DFT results

Compound & Symmetry & Theory & Result & experiment \\
\hline
orthorhombic PtCuAl$_{2}$ & Cmme, #67 & r2SCAN & electron-phonon coupling parameter 0.284; mean free path l$_{e}$ of conduction electrons at 300 K 14.59 nm & - \\
C15 TaCo$_{2}$ & Fd$\bar{3}$m, #227 & EAM (force field) & volume 13.0 Å3/atom & volume = 12.59 Å³/atom (diffraction) \\
triclinic ordered Zn$_{0.25}$Cd$_{0.75}$Sb$_{2}$ & P1, #1 & PET-OMat-S (machine-learned potential) & volume 36.2 Å3/atom & - \\
ilmenite-type CaPbO3 & R-3 & SevenNet-0 (machine-learned potential) & bulk modulus B$_{0}$ 97 GPa & - \\